First-principles data

Sm2CoAlO6 (P21/c) / r2SCAN+U / formation energy: -3.12 eV/atom
CaCo$_{2}$Ge$_{2}$ (I4/mmm) / DFT-PBEsol / formation energy: -0.52 eV/atom
Sr$_{2}$RhTaO$_{6}$ (P2$_{1}$/c) / DFT-r2SCAN / V/N: 12.5 Å3/atom
Ta2OsPdSn2 (P-4m2) / r2SCAN+rVV10 / formation energy: -0.27 eV/atom
lithium fluoroborate (I-4) / r2SCAN, of the electrons alone, at long wavelengths / refraction index: 1.247 / birefringence δ: 0.002
Nb$_{2}$BCl$_{2}$ (P-3m1) / r2SCAN+rVV10 / largest principal plasma frequency: 4.85 eV / plasma frequency anisotropy (ω$_{p}$,max − ω$_{p}$,min): 4.27 eV
NaLaOsH$_{6}$ (P3m1) / r2SCAN with spin-orbit coupling / conduction-band-edge spin splitting calculated with r²SCAN: 11 meV / r²SCAN spin-splitting energy ΔE at the VBM: 1 meV / valence-band-edge valley splitting calculated with r²SCAN: 1 meV
HoPd4Ge3 (P4/mmm, #123) / DFT-PBEsol / fully quasi-harmonic average linear thermal expansivity at 300 K using the PBEsol functional: 14.5 ×10⁻⁶ K⁻¹ / degree of cancellation of the positive part of the thermal expansion by negative-γ phonon modes at 300 K with the PBEsol functional: 0.0 %
LiN (Immm) / DFT-r2SCAN / V/N: 8.9 Å3/atom
CsInBr$_{2}$ (P4/mmm) / DFT-HSE06 / computed band gap: 1.96 eV
sodium aluminium hydride (Cmc2$_{1}$) / DFT-r2SCAN / V/N: 10.2 Å3/atom [experiment: NaAlH4 (I41/a): volume = 11.92 Å³/atom (diffraction)]
sodium hexafluorohafnate (P-3m1) / r2SCAN, of the electrons alone, at long wavelengths / refraction index: 1.407 / birefringence δ: 0.004
RhPS (Pca21) / DFT-r2SCAN / formation energy: -0.87 eV/atom
CuGaBr$_{4}$ (P-42c) / DFT-r2SCAN / formation energy: -0.78 eV/atom
Na$_{2}$MgSnTe$_{4}$ (I-4) / DD-r2SCANH with spin-orbit coupling / DD-r2SCANH minimum direct gap minus fundamental gap: 0.27 eV
bismuth(III) arsenate (I4$_{1}$/a) / r2SCAN+D4 / total magnetic moment per atom: 0.00 Bohr magnetons per atom
PbBiPo (P4/nmm), wavelength: 250, thickness: 10 / r2SCAN, from the optical spectrum / intraband plasma frequency: 5.94 eV
Tl$_{4}$BaV$_{2}$O$_{8}$ (Cm) / r2SCAN+rVV10 / formation energy: -2.08 eV/atom
InSiHS (P2$_{1}$/m) / r2SCAN+rVV10 / formation energy: -0.21 eV/atom
ZnCl2 (P42/nmc) / DFT-HSE06 / computed minimum vertical gap between the valence and conduction bands: 5.31 eV
Cs$_{2}$CaCl$_{4}$ (I4/mmm) / DFT-HSE06 / computed band gap: 6.52 eV
MgSbO(BO$_{3}$) (Pnma) / r2SCAN+rVV10 / pressure dependence of the mean index of refraction d⟨n⟩/dP: 8.55 10⁻³ per GPa / stress-optical constant C$_{max}$: 11.32 per TPa / maximum acousto-optic figure of merit M$_{2}$ for longitudinal waves: 5.70 10⁻¹⁵ s³/kg / max. Brillouin FOM (n⁷p²/ρv): 202.3 10⁻⁹ m² s/kg
PdCuAl$_{2}$ (Fm-3m) / r2SCANh / density ρ: 6.86 g/cm^3
MgSb$_{2}$O$_{4}$ (P2$_{1}$/c) / DFT-r2SCAN / total magnetic moment per atom: 0.00 Bohr magnetons per atom